1. fcc cobalt: GGA-PBE electronic density of states near the Fermi level (within about 0.2 eV) 1.192 states/eV per atom, mean magnitude of the group velocity on the Fermi surface 3.672 10⁵ m/s, spin polarization around the Fermi energy -74.48 %, G_VRH 101.5 GPa, Young's modulus (Voigt–Reuss–Hill average) 263.0 GPa, single-crystal elastic constant C11 292.7 GPa; vs lab value: Young's modulus = 199.7 GPa (β (fcc), 298 K), C11 = 225 GPa (298 K); Co (P63/mmc): shear modulus = 76.5 GPa